DFT results

At the N12 level, MgLaPtAu (R3m) shows a cell volume per atom of 22.0 Å³ per atom.
According to HSE06, BiSeO (I4/mmm) (external pressure of 2 GPa) has a calculated Eg (direct) of 1.320 eV.
According to PET-MAD-S 1.6 (machine-learned potential), MgRhAl (P-62m) has an incompressibility of 106 GPa.
At the r2SCAN level, MgTa2O6 (Amm2) shows a ΔHf of -2.90 eV per atom.
According to SevenNet-l3i5 (machine-learned potential), Pt3Ag2 (P-3m1) has a ΔHf of -0.04 eV per atom.
In the lab, ScCo2Sn (Fm-3m) at ambient pressure shows a volume of 14.81 Å³/atom (diffraction). According to HSE06, Heusler ScCo2Sn (external pressure of 20 GPa) has a cell volume per atom of 13.4 Å³ per atom.
At the PBEsol level, ScAl4Sb2P3 (P1) shows a theoretical density of 3.336 g/cm³, an average nearest-neighbour interatomic distance of 2.447 Å, an a-axis length of 5.879 Å, a b of 6.964 Å, a lattice constant c of 7.073 Å and a mean interatomic distance between phosphorus and its 4 nearest neighbouring atoms of 2.413 Å.
At the LAK level, ZrTe (P-6m2) (+1.5% uniaxial strain along [11-20], other dimensions held) shows a calculated Eg of 0.00 eV.
According to BEEF-vdW, SnGe3Te4 (P3m1) has a ΔHf of -0.10 eV per atom.
At the LDA level, InAl2BSb4 (R3m) shows a cell volume per atom of 26.9 Å³ per atom.
At the PBEsol level, Hf2MoAu (Fm-3m) shows a cell volume per atom of 18.1 Å³ per atom.
At the LDA level, NaScPb2O6 (R3) shows a cell volume per atom of 12.6 Å³ per atom.
According to PBEsol, PtZn3 (P-6m2) has a ρ(300 K) of 9.2 μΩ cm.
At the r2SCAN level, In3Ga5As8 (P3m1) (on the lattice of In3Ga5Sb8) shows an average nearest-neighbour interatomic distance of 2.690 Å and a mean As-site bond distance (CN = 4) of 2.728 Å.
At the BEEF-vdW level, LaNi2P2 (I4/mmm) (on the lattice of ZrNi2P2) (remark: without LO-TO splitting) shows a highest-frequency Γ mode without LO–TO splitting of 413 cm-1.
At the PET-OMat-S (machine-learned potential) level, Ta5Ni (P-1) shows a highest Gamma-point phonon wavenumber of the calculated cell of 185.7 cm-1.
At the optB88-vdW level, SrNi2As2 (I4/mmm) shows a cell volume per atom of 18.5 Å³ per atom.
At the r2SCAN+D3(BJ)-ATM level, TiPt2S3Se3 (Cm) (-0.75% equibiaxial strain in (001)) shows a calculated Eg of 0.64 eV.
At the r2SCAN level, RbMgAgTe2 (I-4m2) (+1% uniaxial strain parallel to [001]) shows a strain energy Es of 0.311 meV per atom and a uniaxial stress σ (positive in tension) of 0.304 GPa.
At the PBEsol level, In2GaP3 (P3m1) (-2.25% equibiaxial strain in (0001), other strain components zero) shows a strain energy Es of 13.55 meV per atom and a direction-averaged in-plane stress σip (positive for tension) of -4.207 GPa.
At the r2SCAN level, AgGeSiAsP2 (P1) shows an incompressibility of 79 GPa.
At the PBEsol level, SnSi2CGe2 (I-4m2) (remark: without LO-TO splitting) shows a highest-frequency Γ mode without LO–TO splitting of 507 cm-1.
At the LDA level, Ti3NiPd2Ge3 (Amm2) shows an average DOS within approximately ±0.4 eV of the Fermi level of 0.659 states/eV per atom and an E_mix (ref. TiPdGe and TiNiGe, both P-62m) of 1.490 meV per atom.
At the LDA level, HfZr5C3N3 (P3m1) (on the lattice of HfNb5C3N3) shows an average DOS within approximately ±0.4 eV of the Fermi level of 0.244 states/eV per atom.